Calculated properties

Compound, Symmetry, measured, Theory, Volume [Å³ per atom]
zinc-blende InP, F-43m, volume 25.03 Å³/atom (diffraction), GFN1-xTB (tight binding), 26.7
tetragonal Ba2TiSnO6, "P4/mmm, No. 123", -, MACE-MPA-0 (machine-learned potential), 13.8
B2 MgAu, "Pm-3m, No. 221", volume 17.31 Å³/atom (diffraction), PBE+D4, 17.6
monoclinic Y2Al3As2, "C2/m, No. 12", -, GGA-PBEsol, 19.7